Computed values

1. Ag3BrI2 (space group P-3m1, no. 164): MACE-MPA-0 (machine-learned potential) (remark: without LO-TO splitting) maximum zone-center phonon frequency (no LO-TO splitting) 113 cm⁻¹
2. CoFe (space group Imma, no. 74): DFT (PBEsol) total magnetic moment per atom 2.1 μB/atom; vs expt.: Fe0.5Co0.5 (Pm-3m): saturation moment per atom = 2.42 μB (magnetization)
3. WMoCuAl5 (space group P4/mmm, no. 123): SevenNet-0 (machine-learned potential) enthalpy of formation -0.2 eV atom⁻¹
4. CdHgSSe (space group P3m1), +1% biaxial strain in the (0001) plane: Stillinger-Weber (force field) frequency of the lowest Γ-point optical mode (negative values denote imaginary frequencies) 67.66 cm⁻¹
5. IrCoGeSi (space group P21), -1.5% uniaxial strain along [100]: DFT (PBE) V/N 13 Å³/atom
6. defect chalcopyrite mercury thiogallate: PBE+D3(BJ) calculated band gap 1.8 eV; vs expt.: band gap = 2.84 eV
7. Fe2BiSb2O7 (space group P2_1, no. 4): PBE+U V/N 14 Å³/atom
8. SrAl2ZrO6 (space group P4/mmm, no. 123): GW (G0W0 from PBEsol) calculated E_g^dir 3.946 eV
9. LaBiAl2O6 (space group P42/mcm), +0.5% uniaxial strain along [100]: DFT (PBEsol) V/N 11 Å³/atom
10. Ta2HfNbCo6Ga2 (space group P3m1): optB88-vdW V/N 13 Å³/atom
11. Al2AsSb (space group Pmn21), on the lattice of Ga2AsSb: DFT (PBEsol) mean distance to the closest neighbouring atom 2.497 Å, ⟨d⟩ from the Al site to its 4 NNs 2.554 Å
12. cubic strontium titanate (space group Pm-3m, no. 221), biaxially strained by +1.6% in the (001) plane, cell otherwise fixed: PET-OMAD-S (machine-learned potential) energy relative to the unstrained structure 7.594 meV/atom, mean biaxial stress (tension positive) 6.217 GPa
13. SrMg2CO (space group P3m1): DFT (PBEsol) calculated band gap 0.0 eV
14. rock-salt NaCl (space group Fm-3m): PBE+D3(BJ) G_H 16.66 GPa, modulus of elasticity (Hill average) 41.76 GPa, elastic constant C11 61.98 GPa, elastic constant C12 11.29 GPa, elastic constant C44 12.50 GPa; vs expt.: shear modulus = 14.7 GPa (polycrystal, 98% dense), Young's modulus = 39.96 GPa, C11 = 49.4 GPa (single crystal, 298 K, adiabatic), C12 = 12.6 GPa (single crystal, 300 K, adiabatic, ultrasonic), C44 = 12.65 GPa (NaCl type, single crystal)
15. PtPdSi2 (space group Pmn2_1, no. 31), biaxially strained by -3% in the (001) plane, cell otherwise fixed: DFT (PBE) density of states within about 0.2 eV of the Fermi energy 0.238 states/eV per atom, energy relative to the unstrained structure 33.30 meV/atom, mean biaxial stress (tension positive) -12.59 GPa
16. cubic strontium hafnate, -0.8% axial strain in the [110] direction: optB88-vdW calculated E_g^dir 4.209 eV; vs expt.: SrHfO3 (Pnma): band gap = 6.1 eV (film, spectroscopic ellipsometry)
17. beta-cristobalite silica (space group I-42d, no. 122), P = 7.5 GPa: DFT (PBE) frequency of the lowest Γ-point optical mode (negative values denote imaginary frequencies) 205.4 cm⁻¹, average electronic part of the relative permittivity 2.498; vs expt.: SiO2 (α-quartz, P3121) at ambient pressure: electronic permittivity = 2.4
18. Sr2SnTiO6 (space group P4/mmm, no. 123): DFT (PBEsol) crystal density 5.763 g/cm3, mean distance to the closest neighbouring atom 2.120 Å, lattice parameter a 3.987 Å, c lattice constant 7.935 Å, ⟨d⟩ from the Sn site to its 6 NNs 2.015 Å
19. La3Pt3Sb4 (space group I-43d, no. 220): DFT (r2SCAN) enthalpy of formation -1.2 eV atom⁻¹
20. AgCuAs2S2 (space group Pmn2_1, no. 31), -1% axial strain in the [100] direction: PET-OMAD-S (machine-learned potential) energy relative to the unstrained structure 0.331 meV/atom, uniaxial tensile stress (negative in compression) -0.511 GPa
21. Ge2InSbTe5 (space group P3m1, no. 156), -0.5% axial strain in the [11-20] direction: rev-vdW-DF2 lattice parameter a 4.242 Å, c lattice constant 17.26 Å, crystal density 6.316 g/cm3, mean distance to the closest neighbouring atom 2.931 Å, shortest center-to-vertex distance in the In coordination polyhedron 2.930 Å, maximum distance from In to its first-shell neighbors 3.138 Å; vs expt.: unstrained Ge2InSbTe5 (trigonal, P-3m1): density = 6.4356 g/cm³ (X-ray density from lattice parameters)
22. Hf3SnO8 (space group P2/m), at 3 GPa: PET-MAD-S 1.6 (machine-learned potential) V/N 12 Å³/atom
23. In2TeO (space group Ama2, no. 40): DFT-LDA V/N 24 Å³/atom
24. 6H-zinc selenide: DFT (PBE) calculated E_g^dir 1.151 eV; vs expt.: ZnSe (F-43m): band gap = 2.7 eV (p-type)
25. InGa2Sb3 (space group P3m1, no. 156): PET-OMat-S (machine-learned potential) V/N 32 Å³/atom
26. ordered Mg0.5Cd0.5SnO3 (space group R3, no. 146), +3% axial strain in the [0001] direction: DFT (PBE) directional harmonic mean hole mass ⟨1/m_h*⟩⁻¹ 2.227 m0
27. Ge4Si3C (space group Pm, no. 6): rev-vdW-DF2 density of states within about 0.2 eV of the Fermi energy 0.136 states/eV per atom
28. MgMnO2 (space group C2/m, no. 12): DFT (r2SCAN) highest spin moment of any atom 4.483 Bohr magnetons
29. ordered Zr0.5Ti0.5NCl (space group Pmm2, no. 25): PET-OMAD-S+D3(BJ) (machine-learned potential) frequency of the lowest Γ-point optical mode (negative values denote imaginary frequencies) 79.03 cm⁻¹
30. NbPtSe2Te2 (space group P2/m, no. 10): SevenNet-l3i5 (machine-learned potential) enthalpy of formation -0.4 eV atom⁻¹
31. ScAlN2 (space group P2/m): PET-OMAD-S (machine-learned potential) V/N 10 Å³/atom
32. TiNiGeSi (space group Pmn2_1, no. 31): DFT (PBEsol) enthalpy of formation -0.5 eV atom⁻¹